Li₂CdSnBr₆ (space group R3) | rev-vdW-DF2 | calculated band gap: 2.40 eV
BaRaSe₂ (space group P4/mmm), m/n superlattice, m = 1, n = 1 | PBEsol | average ε_∞: 5.404 | static refractive index n(0) averaged over directions: 2.325 | refractive index difference n_e − n_o: 0.000
CaYNO (space group P4/mmm) | B1WC | cell volume per atom: 13.9 Å^3/atom
Cs₂NaTaTeSe₃ (space group Cm) | r2SCAN | static dielectric constant ε_0: 7.6
ordered Cs₀.₅K₀.₅NaTe (space group P4mm) | PBEsol | formation energy from the elements: -0.99 eV atom⁻¹
MgWO₄ (space group I4₁/a) | r2SCAN | largest normal-mode wavenumber at the simulation cell's Brillouin-zone center: 905.4 cm-1
HgTe (space group P4₂/mnm), +1% equibiaxial strain in (001) | PBE0 | elastic strain energy: 1.253 meV per atom | average in-plane stress (σ_xx + σ_yy)/2 (tensile > 0): 0.541 GPa
ordered Mg₀.₅Zn₀.₅O (space group P-4m2), -3% equibiaxial strain in (001) | r2SCAN | perpendicular strain ε_⊥ along the (001) normal: 4.250 %
GaSeCl (space group P2₁/m), fixed GaSCl cell | HSE06+D3 | calculated band gap: 3.32 eV
KLiMgSe₂ (space group I-4m2) | PET-OMAD-S (machine-learned potential) | lowest optical phonon frequency at Γ (imaginary shown as negative): 61.75 cm-1 | orientation-averaged phonon thermal conductivity at 300 K: 1.449 W/mK | κ_lat ⊥ c at 300 K: 1.863 W/mK | lattice thermal conductivity in the c direction at 300 K: 0.623 W/mK | mean phonon thermal conductivity κ_ph at 300 K, excluding phonon-isotope scattering: 1.484 W/mK
1T-HfSe₂ (space group P-3m1), +1.6% [1-100] uniaxial strain | LDA (remark: without LO-TO splitting) | maximum zone-center phonon frequency (no LO-TO splitting): 218 cm-1
ordered Cs₀.₅Li₀.₅I (space group P4/nmm) | evGW0@r²SCAN | calculated minimum direct band gap: 6.369 eV
Al2AsSb (space group P-4m2), -1.5% uniaxial strain along [110] | PBEsol+D3(BJ) | calculated band gap: 0.61 eV
β-Si3N4 (space group P63/m), +1.5% biaxial strain in the (0001) plane | PET-OMat-S (machine-learned potential) | cell volume per atom: 10.9 Å^3/atom; vs measured: unstrained Si3N4 (P63/m): volume 10.40 Å³/atom (295 K, diffraction)
Al2GaBAs4 (space group Pmm2) | GFN1-xTB (tight binding) | compression modulus: 76 GPa
ordered MgTe₀.₂₅Se₀.₇₅ (space group Pm-3m), +2% biaxial strain parallel to (111), zero out-of-plane strain | r2SCAN | elastic strain energy: 7.926 meV per atom | average in-plane stress (σ_xx + σ_yy)/2 (tensile > 0): 2.758 GPa
γ-LiBO₂ | r2SCAN | formation energy from the elements: -2.56 eV atom⁻¹; vs measured: LiBO2 (P21/c): formation enthalpy -2.648 eV per atom (at 298 K)
Zr2MoIn (space group P4/mmm) | PET-OMat-S (machine-learned potential) | cell volume per atom: 20.7 Å^3/atom
Sr2AlNbO6 (space group I4/m), -2.4% uniaxial strain along [110] | HSE06 | calculated band gap: 4.58 eV
Rb₂MnCl₄Br₂ (space group I4/mmm) | HSE06 | crystal density: 3.227 g/cm^3 | ⟨d_NN⟩: 2.622 Å | lattice parameter a: 7.305 Å | c-axis lattice parameter: 10.17 Å | ⟨d_NN⟩ (Rb site, 12-fold coordination): 3.643 Å
KSnH (space group Ama2), -3% biaxial strain parallel to (001), zero out-of-plane strain | PBEsol (remark: without LO-TO splitting) | maximum zone-center phonon frequency (no LO-TO splitting): 1493 cm-1
Ga₂SbS₄ (space group I4/m) | GAM | formation energy from the elements: -0.37 eV atom⁻¹
SrSiP₂ (space group I-42d) | HLE16 (remark: doubtful) | m_e*: 0.64 m0
KLiSn2Br6 (space group R3) | r²SCAN+D3(BJ)-ATM | m_h* (harmonic average over directions): 0.582 m0
KLaTl₂I₆ (space group R3) | HSE06 (remark: without LO-TO splitting) | maximum zone-center phonon frequency (no LO-TO splitting): 126 cm-1
ZrPd₃ (space group Pm-3m) | optB86b-vdW (remark: without LO-TO splitting) | maximum zone-center phonon frequency (no LO-TO splitting): 200 cm-1
K2HfNbO6 (space group Fm-3m) | PBEsol | density of states within about 0.2 eV of the Fermi energy: 0.504 states/eV per atom | G_H: 97.41 GPa | VRH Young's modulus: 245.3 GPa | second-order elastic constant C11: 376.3 GPa | second-order elastic constant C12: 66.40 GPa | second-order elastic constant C44: 70.74 GPa
W3MoS4O4 (space group Pm), -1% uniaxial strain along [100] | HISS | calculated band gap: 1.44 eV
BaNiO3 (space group P63mc), +0.8% uniaxial strain along [1-100] | PBEsol | lowest optical phonon frequency at Γ (imaginary shown as negative): 40.95 cm-1
NaAuBaSe₂ (space group P2/c) | LDA (remark: doubtful: it includes the strain energy of another functional's geometry) | formation energy from the elements: -1.15 eV atom⁻¹
ferroelectric LiTaO₃ (space group R3c), -0.8% equibiaxial strain in (10-10) | GW (G0W0 from PBEsol) | calculated minimum direct band gap: 5.591 eV; vs measured: unstrained LiTaO3 (R3c): smallest direct gap 4.9 eV (298 K)
TaMo₂N₃ (space group R32) | r²SCAN+rVV10 | density of states within about 0.4 eV of the Fermi energy: 0.495 states/eV per atom | excess enthalpy over a mechanical mixture of P-6m2 MoN and P-6m2 TaN: -1.433 meV per atom